At the LAK level, tetragonal magnesium mercury oxide (Mg2HgO3) in No. 129 shows a density of states within about 0.4 eV of the Fermi energy of 0.063 states/eV per atom.

At the PET-MAD-S 1.6+D3(BJ) (machine-learned potential) level, GaBr2I in P-1 shows a bulk modulus B_0 of 9 GPa.

According to r²SCAN+rVV10, monoclinic cadmium tin iodide (CdSn2I6) in No. 12 (-1% axial strain in the [100] direction) has an E_strained − E_unstrained of 0.199 meV per atom and a uniaxial normal stress (compression negative) of -0.144 GPa.

At the PBEsol+U level, trigonal ordered BeCd0.5Zn0.5Te2 in No. 156 shows a bulk modulus B_0 of 50 GPa.

At the MS2 level, VO in P-62m shows a density of states within about 0.2 eV of the Fermi energy of 0.644 states/eV per atom, a DOS spin polarization near E_F of 77.50 % and a largest local spin magnetic moment μ_spin of 1.198 Bohr magnetons.

According to DFT-HSE06, orthorhombic NaBO2 in No. 36 (-1.5% axial strain in the [010] direction) has a lowest optical-branch frequency at the BZ center (negative for an imaginary mode) of 60.99 cm-1.

According to DFT-HSE06, hexagonal potassium thallium germanide (KTlGe) in No. 187 (remark: doubtful: it includes the strain energy of another functional's geometry) has an enthalpy of formation of -0.02 eV/atom.

Experimentally, CdSnO3 (Pnma) has a band gap of 3.0 eV (powder). At the DFT-PBEsol level, CdSnO3 in R-3c shows a calculated lowest direct band-gap energy E_dir of 0.804 eV.

According to DFT-PBEsol, orthorhombic NiCuAl intermetallic in No. 74 has an enthalpy of formation of -0.10 eV/atom.

According to Stillinger-Weber (force field), trigonal Cd3Hg3Se5Te in No. 156 has a lowest optical-branch frequency at the BZ center (negative for an imaginary mode) of 25.34 cm-1.

According to DFT-HSE06, HfMoNi6 in P-6m2 has a c33 of 389.6 GPa, a c44 of 71.28 GPa, a Poisson's ratio from the Hill-averaged bulk and shear moduli of 0.308, a polycrystalline P-wave velocity of 5.697 km s⁻¹, an aggregate shear-wave velocity V_S of 3.000 km s⁻¹ and a θ_D from elastic constants of 436.2 K.

According to DFT-r2SCAN, monoclinic aluminum gallium titanium oxide (AlGa3TiO8) in No. 8 has an enthalpy of formation of -2.60 eV/atom.

At the DFT-PBEsol level, monoclinic silver lead indium sulfide (AgPbInS3) in No. 8 shows an enthalpy of formation of -0.39 eV/atom.

According to SevenNet-0+D3(BJ) (machine-learned potential), MgCd2Zn2O5 in R3m (-1% biaxial strain in the (10-10) plane) has a volume per atom of 13.7 Å³ per atom.

At the DFT-HSE06 level, RbLi2BiBrCl5 in P1 shows a calculated band gap of 4.66 eV.

At the optB86b-vdW level, orthorhombic LaAl3 intermetallic in No. 59 shows a volume per atom of 21.9 Å³ per atom.